Calculated properties

- KNdW2O8 (space group C2/m): r2SCAN ρ_calc 6.73 g/cc, energy relative to competing phases -34 meV atom⁻¹
- Ca3Ir4Ge4 (space group I-43m, cubic): r2SCAN equilibrium crystal shape (ECS) elongation 1, flatness of the crystal's equilibrium form 1, proportion of the equilibrium particle surface occupied by the dominant facet type 40 %, weighted surface energy γ̄ (Wulff shape) 1.34 J m⁻², formation energy ΔEf for a 5 nm crystallite -0.545 eV atom⁻¹, sphericity of the Wulff shape 0.98
- MnAuSn (space group F-43m): r2SCAN highest magnetic moment on any atom 4.25 Bohr magnetons, net magnetization 0.77 T, Fermi-level spin polarization magnitude 25 %, FM stabilisation energy against the most favourable competing order 114 meV per magnetic atom [observed: ordered moment = 3.8 μB (for Mn), saturation moment per atom = 1.267 μB (saturation magnetisation)]
- ThFe2Co3 (space group Cmmm, orthorhombic), (131) face: r2SCAN surface energy σ 1.90 J m⁻²
- Tl2ZnSiTe4 (space group I-42m, tetragonal): r2SCAN ρ_calc 6.70 g/cc, energy relative to competing phases 0 meV atom⁻¹, E_coh per atom 2.78 eV atom⁻¹
- Ag8In7NbTe8Se8 (space group C2, monoclinic): r2SCAN+rVV10 highest magnetic moment on any atom 1.13 Bohr magnetons, net magnetization 0.00 T, FM stabilisation energy against the most favourable competing order -4 meV per magnetic atom
- Ruddlesden-Popper Sr2TiO4 (space group I4/mmm): HSE06 calculated electronic band gap 3.57 eV [observed: band gap = 3.52 eV (powder, 295 K, diffuse reflectance)]
- Ga3Nb12SbO36 (space group Cm, monoclinic): r2SCANh enthalpy of formation -2.63 eV atom⁻¹
- ordered AgGa0.5Al0.5Te2 (space group I-4, tetragonal): r2SCAN+rVV10 calculated electronic band gap 1.18 eV
- VAg20Au15 (space group Pmm2, orthorhombic): r2SCAN enthalpy of formation -0.04 eV atom⁻¹
- SrCa2P2 (space group Pnma, orthorhombic): r2SCAN+rVV10 atomic volume 26.5 A^3/atom
- Tl3HCl4 (space group Pmn21): r2SCAN enthalpy of formation -0.98 eV atom⁻¹